Calculated properties

- hexagonal FeGe [P6/mmm]: r²SCAN (remark: the magnetic order is undecided) total magnetic moment per atom 0.00 Bohr magnetons per atom; vs experimental value: FeGe (cubic B20, P213): saturation moment per atom 0.5 μB